Task: estimate the r²SCAN result for Sc4ZnS2 (space group Cmcm) (face: (0 0 1)).
Answer: area fraction of {001} facets in the Wulff shape 4 %

Task: estimate the r²SCAN result for Hf3Al(0001) surface (space group P6_3/mmc).
Answer: γ_surf 1.96 J/m²

Q: What does r²SCAN give for Y5Ge2O12(11-2) surface (space group C2/m)?
A: The γ_surf is 0.88 J/m².

Measurements on GaAs (F-43m) find a volume of 22.59 Å³/atom (diffraction).
Q: What does r2SCAN+rVV10 give for zinc-blende GaAs (space group F-43m)?
A: The volume is 22.5 Å^3/atom.

Task: estimate the r²SCAN result for CoZn3 (space group P6_3/mmc).
Answer: magnetization M 0.00 μB per atom

Task: estimate the r2SCAN+rVV10 result for TlGe3SbTe5 (space group Cm).
Answer: crystallographic density Dx 6.61 g/cm3, decomposition energy (negative if stable) 41 meV atom⁻¹ and atomisation energy per atom 3.08 eV atom⁻¹

Task: estimate the r²SCAN result for MgPt5Ge (space group P4/mmm).
Answer: volume 15.8 Å^3/atom

Q: What does band alignment in G0W0 (on r2SCAN's bands) give for Rb2SnAs2Se6(0001) surface (space group P-3)?
A: The ionisation energy of the most stable surface (G₀W₀) is 4.64 eV and the E_vac − E_CBM (G_0W_0) is 3.24 eV.

Q: What does r²SCAN give for Sc11Os4 (space group Fm-3m)?
A: The shear elastic modulus is 31 GPa and the Young modulus is 84 GPa.

Task: estimate the r²SCAN result for the (110) surface of B20 CoGe (space group P213) (no spin).
Answer: vacuum work function 4.89 eV

Task: estimate the r2SCAN+rVV10 result for ZnIn3AsSe4 (space group P1).
Answer: E_f -0.65 eV atom⁻¹

Task: estimate the r²SCAN result for Mg2CdWO6 (space group P-1).
Answer: electron self-trapping energy 0.66 eV, depth of the electron polaron state below the conduction band minimum 1.72 eV and EST (electron localised on a metal or metalloid) 0.66 eV

Q: What does r²SCAN give for a neutral sulfur monovacancy in sulvanite-type Cu3NbS4?
A: The change in net spin moment caused by a single vacancy is 0.00 μ_B.

Q: What does r2SCAN+rVV10 give for La3TlO(111) surface (space group Pm-3m)?
A: The vacuum work function is 3.26 eV.

Task: estimate the an optimally tuned hybrid (PBE-based) result for Cs3GaO3 (space group C2/m).
Answer: tuned short-range exact-exchange admixture 24.3 % and Wannier function spread (tuning orbital) 2.22 Å²

Q: What does r2SCAN+rVV10 give for a neutral tin monovacancy in BaAgInSn2 (space group I4mm)?
A: The change in net spin moment caused by a single vacancy is 0.00 μ_B.